GGA-PBEsol run on Hf5Ga3 in P6_3/mcm, #193, -0.8% isotropic strain within the (0001) plane finished: near-Fermi-level density of states (DOS, window half-width ≈ 0.4 eV) = 0.730 states/eV per atom, strain energy = 2.296 meV/atom, mean in-plane normal stress in the tension-positive convention = -2.440 GPa
MS0 run on WO3 (tungsten(VI) oxide) in Pm-3m, #221, [110], [001] shear strain component = +1.5% finished: strain energy = 0.713 meV/atom, shear stress = 1.090 GPa
TM run on BaAuCdGe2 in I-4m2, #119 (remark: doubtful: it includes the strain energy of another functional's geometry) finished: formation enthalpy = -0.46 eV/atom
r²SCAN+rVV10 run on Hf2SeS in P-3m1 finished: near-Fermi-level density of states (DOS, window half-width ≈ 0.4 eV) = 0.316 states/eV per atom
HSE run on WNi5Al4 in P4/mmm, #123 finished: formation enthalpy = -0.51 eV/atom
DFT-LDA run on W3Pd2 in I4/mmm, #139, +3% isotropic strain within the (110) plane finished: near-Fermi-level density of states (DOS, window half-width ≈ 0.2 eV) = 0.778 states/eV per atom
r²SCAN run on h-ferroferric oxide in Cmcm, #63 (remark: not the ground state) finished: near-Fermi-level density of states (DOS, window half-width ≈ 0.4 eV) = 0.330 states/eV per atom, spin polarization near the Fermi level = -95.14 %, maximum atom-resolved spin moment = 4.043 μB; vs measured: Fe3O4 (Fd-3m): ordered moment = 3.6 μB (single crystal, for Fe, 298 K, B (octahedral) site, possibly 1.2% Ti, room temperature uncertain)
GGA-PBEsol run on B2 RuGa in Pm-3m, #221, +1.5% (001) biaxial strain, out-of-plane dimension fixed finished: near-Fermi-level density of states (DOS, window half-width ≈ 0.2 eV) = 0.910 states/eV per atom, ⟨vF⟩ = 4.777 10⁵ m/s, strain energy = 8.605 meV/atom, mean in-plane normal stress in the tension-positive convention = 7.022 GPa
MACE-MPA-0+D3(BJ) (machine-learned potential) run on Al7P5As2 in I-4m2, #119 finished: incompressibility = 99 GPa
RPA@r²SCAN run on orthorhombic tungsten phosphide finished: formation enthalpy = -0.38 eV/atom
HSE run on EuMg2Ge2 in I4/mmm, #139 finished: near-Fermi-level density of states (DOS, window half-width ≈ 0.2 eV) = 0.276 states/eV per atom, spin polarization near the Fermi level = 32.34 %, maximum atom-resolved spin moment = 6.720 μB
GGA-PBEsol run on CsHSb2MoO9 in P2_1/c, #14 finished: calculated smallest direct gap = 2.364 eV
rev-vdW-DF2 run on Mo2VSe2Te4 in P3m1, -1% biaxial strain in the (0001) plane finished: maximum atom-resolved spin moment = 0.822 μB, strain energy = 2.415 meV/atom, mean in-plane normal stress in the tension-positive convention = -1.529 GPa
AM05 run on K3CrO8 in I-42m, #121 finished: volume = 14.5 Å³ per atom; vs measured: volume = 14.14 Å³/atom (173 K, diffraction)
GGA-PBEsol run on VNi7 in I4/mmm finished: volume = 10.5 Å³ per atom
GGA-PBEsol run on V2Ta3Nb2C7 in R3m, +2.4% uniaxial strain along [0001] finished: near-Fermi-level density of states (DOS, window half-width ≈ 0.4 eV) = 0.408 states/eV per atom, strain energy = 8.030 meV/atom, uniaxial stress (+ tensile, − compressive) = 10.28 GPa